Computed values

| Compound | Space group | System | Functional | Result | experiment |
|---|---|---|---|---|---|
| VSb2 | #140 | -2% biaxial strain parallel to (110) | DFT (PBEsol) | volume per atom 19 Å³/atom | unstrained VSb2 (I4/mcm): volume = 20.18 Å³/atom (293 K, diffraction) |
| Pb2Sb2O4BrCl | #38 | - | DFT (r2SCAN) | mean Cl–neighbor distance (16 nearest neighbors) 3.566 Å | - |